DFT results

- PdBr₂ in C2/c: G0W0 with spin-orbit coupling calculated energy band gap 2.06 eV
- Mn₂O₃ in C2/c: r²SCAN+U+rVV10 calculated energy band gap 0.91 eV [lab value: Mn2O3 (ζ, perovskite, P-1): band gap 0.45 eV (direct)]
- K₂Be₃Se₄ in C222: PBE ΔHf -0.93 eV per atom
- calcite-type VBO₃ in R-3c: r2SCAN magnetization M 0.40 μ_B/atom [lab value: net moment 0.362 μB/atom (from static magnetisation)]
- KTlCoWO₆ in Imm2: r²SCAN+U site magnetic moment (max.) 2.85 μB, net magnetization 0.00 T, absolute spin polarisation at the Fermi level 0.0 %, ferromagnetic stabilization energy relative to the lowest competing magnetic order -19.7 meV per magnetic atom
- KGaO₂ in I-42d: r2SCAN mass per unit volume 3.89 g/cm3, energy above the lowest-energy combination of other phases -139 meV per atom, cohesive energy 4.39 eV per atom [lab value: KGaO2 (Pbca): density 3.78 g/cm³]
- K₂TaSbO₆ in C2/m: PET-MAD, harmonic (on a structure that the potential relaxed and DFT didn't) minimum optical mode frequency at Γ from a machine-learning force field (MLFF, imaginary modes negative) 68 cm⁻¹, MLIP highest zone-center phonon frequency without the non-analytical correction 885 cm⁻¹, phonon ω_min over cell-doubling q (ML potential, < 0 if imaginary) 23 cm⁻¹, most negative phonon frequency (MLIP, 0 if no imaginary modes) 0 cm⁻¹, phonon ω_max (MLIP) 904 cm⁻¹, first moment of the normalised phonon DOS from a machine-learned potential 337 cm⁻¹
- RbScBr₃ in P6₃/mmc: r²SCAN+rVV10 mass per unit volume 3.98 g/cm3, energy above the lowest-energy combination of other phases 9 meV per atom, cohesive energy 3.78 eV per atom, DOS(EF) 0.13 per eV per atom
- Bi₂Po₃ in R-3m: rev-vdW-DF2 energy per unit area required to peel a layer from the bulk 23.9 meV/Å²
- Mg₂SiS₄ in I-42m: a fit to the RPA's screening (on r²SCAN's bands) screening parameter μ 1.20 Å⁻¹
- kesterite Cu₂ZnSiS₄: r2SCAN bulk modulus B 87 GPa
- Pt2AgAu in R-3m: r²SCAN+rVV10 mass per unit volume 18.10 g/cm3, cohesive energy 4.83 eV per atom, DOS(EF) 0.408 per eV per atom
- SrSc₂ThO₆ in P4/mmm: r2SCAN magnetization M 0.00 μ_B/atom
- CaF2 in Fm-3m: r²SCAN0 ΔHf -4.33 eV per atom [lab value: formation enthalpy -1215 kJ/mol, or -4.198 eV/atom (fluorite, 298 K)]
- MnCo in I4₁/amd: PBE mean atomic volume 11.0 Å3/atom
- YPt2In in P63/mmc: r2SCAN magnetization M 0.00 μ_B/atom